First-principles data

LiBaCu in No. 129 by r2SCAN -> ΔH_f 0.06 eV/atom
KTl3V2O7 in No. 143 by r2SCAN -> ΔH_f -2.04 eV/atom
La5Nd3O12 in I213 by HSE06 -> ΔH_f -3.51 eV/atom
AlHfTaO6 in No. 60 by r2SCAN -> ΔH_f -3.39 eV/atom
GeMoO5 in No. 85 by r²SCAN+U+rVV10 -> ΔH_f -1.84 eV/atom
CsK3LaBi3S8 in No. 166 by r2SCAN -> ΔH_f -1.22 eV/atom
CaCeAlO4 in I4mm by r²SCAN+U -> ΔH_f -3.56 eV/atom
CuMgAsO4 in No. 63 by r2SCAN -> ΔH_f -1.66 eV/atom
Rb2SrCa6 in No. 164 by r²SCAN+rVV10 -> ΔH_f 0.08 eV/atom
SrTbIr4 in No. 166 by r2SCAN -> ΔH_f -0.63 eV/atom
Ta4HgC2PS2 in No. 187 by r2SCAN -> ΔH_f -0.87 eV/atom
Ba4Al6O12(O2) in No. 42 by r2SCAN -> ΔH_f -3.15 eV/atom
MnTi2N3 in No. 8 by r2SCAN -> ΔH_f -1.44 eV/atom
cesium metazirconate (Cs2ZrO3) in No. 63 by r2SCAN -> ΔH_f -2.67 eV/atom
HgMn6O13 in P-1 by r²SCAN+U -> ΔH_f -1.66 eV/atom
BaMn4O8 in No. 87 by r2SCAN -> ΔH_f -2.23 eV/atom
Na2CuSbTe3 in No. 198 by r²SCAN+rVV10 -> ΔH_f -0.49 eV/atom
SrLaCdNbO6 in No. 4 by HSE06 -> ΔH_f -2.78 eV/atom
CaCu11 in No. 141 by r2SCAN -> ΔH_f -0.04 eV/atom
Li2AgI3 in No. 36 by r²SCAN+rVV10 -> ΔH_f -0.99 eV/atom
caesium astatide (CsAt) in No. 221 by r²SCAN+rVV10 -> ΔH_f -1.61 eV/atom
calcium dichloride (CaCl2) in No. 205 by r2SCAN -> ΔH_f -2.71 eV/atom; vs measured: CaCl2 (Pnnm): formation enthalpy -795.7 kJ/mol (298 K, experimental value from the JANAF tables)
CsLiB2C14 in Pmmm by LDA -> ΔH_f -0.10 eV/atom
ThNi2 in P6/mmm by r2SCAN -> ΔH_f -0.37 eV/atom